At the GAM level, dhcp Au (started as P63/mmc) shows a density of states within about 0.2 eV of the Fermi level of 0.289 states/eV per atom, a Drude plasma energy (mean over directions) of 8.607 eV, a Drude plasma energy (in the basal plane) of 8.631 eV, a Drude plasma energy (along c) of 8.559 eV, a resistivity times mean free path, ρλ (mean over directions) of 9.077 10⁻¹⁶ Ω m² and a resistivity times mean free path, ρλ (in the basal plane) of 8.923 10⁻¹⁶ Ω m². When Au (Fm-3m) is measured, the plasma energy is 9 eV (Drude, interband term separate) and the plasma energy is 9.1 eV (Drude model parameter).
According to PBEsol, Si4TiZr (Amm2) has a density of states within about 0.2 eV of the Fermi level of 0.230 states/eV per atom, a Drude plasma energy (mean over directions) of 2.917 eV and a resistivity times mean free path, ρλ (mean over directions) of 29.28 10⁻¹⁶ Ω m².
According to r²SCAN, rock-salt CTa (Fm-3m) (+4.5% uniaxial strain along [110]) has a density of states within about 0.2 eV of the Fermi level of 0.308 states/eV per atom, a mean Fermi velocity of 9.659 10⁵ m/s, a Drude plasma energy (mean over directions) of 8.298 eV, a resistivity times mean free path, ρλ (mean over directions) of 7.083 10⁻¹⁶ Ω m² and a uniaxial stress, positive in tension of 20.41 GPa. In experiments on unstrained CTa (Fm-3m), the plasma energy is 7.9 eV (fit to optical phase data).
At the LDA+SOC level, Au3InSc4 (R-3m) (at 3 GPa) shows a density of states within about 0.2 eV of the Fermi level of 0.834 states/eV per atom.
According to LDA, CrTa (Pm-3m) has a density of states within about 0.2 eV of the Fermi level of 0.870 states/eV per atom, a mean Fermi velocity of 5.393 10⁵ m/s, a shear modulus (Hill average) of 74.18 GPa, a Young's modulus (Hill average) of 202.6 GPa, an elastic constant C11 of 419.2 GPa and an elastic constant C12 of 166.2 GPa.
At the HSE06 level, TiPd5Sb (P4/mmm) shows a density of states within about 0.2 eV of the Fermi level of 0.261 states/eV per atom.
At the GAM level, MoW (Cmmm) shows a density of states within about 0.2 eV of the Fermi level of 0.487 states/eV per atom and a mean Fermi velocity of 7.179 10⁵ m/s.
At the PBEsol level, BiIn (P4/mmm) shows a density of states within about 0.2 eV of the Fermi level of 0.559 states/eV per atom and a mean Fermi velocity of 9.590 10⁵ m/s.
According to HSEsol, Ir2CoAl3 (P-3m1) has a density of states within about 0.2 eV of the Fermi level of 0.210 states/eV per atom.
According to AM05, CdHf5 (P4/mmm) (-1% uniaxial strain along [100]) has a density of states within about 0.2 eV of the Fermi level of 1.127 states/eV per atom, an energy relative to the unstrained cell of 0.765 meV/atom and a uniaxial stress, positive in tension of -1.171 GPa.
At the r2SCAN+D3(BJ) level, TaWSe3S (Pm) shows a density of states within about 0.2 eV of the Fermi level of 0.461 states/eV per atom.
According to HSE06, AuCuIn4 (P4/mmm) (+1% biaxial strain in the (110) plane) has a density of states within about 0.2 eV of the Fermi level of 0.299 states/eV per atom, an energy relative to the unstrained cell of 1.630 meV/atom and a mean in-plane stress, positive in tension of 1.072 GPa.
At the r²SCAN level, CdGaLiZn2 (I-4m2) shows a density of states within about 0.2 eV of the Fermi level of 0.401 states/eV per atom.
According to HSE06, AgHf2W (P4/mmm) has a density of states within about 0.2 eV of the Fermi level of 0.611 states/eV per atom and a mean Fermi velocity of 4.905 10⁵ m/s.
At the PBEsol level, HfB (Cmcm) shows a density of states within about 0.2 eV of the Fermi level of 0.565 states/eV per atom, a mean Fermi velocity of 4.026 10⁵ m/s, a shear modulus (Hill average) of 167.4 GPa, a Young's modulus (Hill average) of 395.1 GPa, a Poisson's ratio (Hill average) of 0.180 and a longitudinal speed of sound in a polycrystal of 5.877 km/s.
At the WC level, Al3Ni2Ti (P4/mmm) (on the lattice of CoNi2Al3) shows a density of states within about 0.2 eV of the Fermi level of 0.458 states/eV per atom.